DFT results

FrTl2NbS4 [I-42m] by TASK => theoretical band gap 3.37 eV
WZ aluminum arsenide, at 1 GPa by GAM => theoretical band gap 1.79 eV [experiment: AlAs (F-43m) at ambient pressure: band gap = 2.16 eV (298 K)]
AlInAsBi [No. 25] by r2SCAN => theoretical band gap 0.00 eV
YSc2AlN4 [No. 65], +2.4% biaxial strain in the (010) plane by rSCAN => theoretical band gap 0.64 eV
AgAlSn [No. 216] by r²SCAN+rVV10 => theoretical band gap 0.00 eV
Cd4S2SeTe [No. 115] by HSE06 => theoretical band gap 1.36 eV
ordered Ba0.5Ca0.5Te [No. 123], on the lattice of SrCaTe2 by r²SCAN-L => theoretical band gap 1.63 eV
Ir5Cd [P4/mmm] by HSE06 => theoretical band gap 0.00 eV
ScPtCu [No. 63] by LDA (VWN) => theoretical band gap 0.00 eV
SrIr2P2 [No. 154] by HLE17 => theoretical band gap 0.24 eV
MgZrTiO5 [No. 36] by HISS => theoretical band gap 5.82 eV
kotulskite (palladium monotelluride), -1.2% biaxial strain in the (10-10) plane by HSE06 => theoretical band gap 0.00 eV [experiment: unstrained PdTe (P63/mmc): band gap = 0 eV (a metal, no gap)]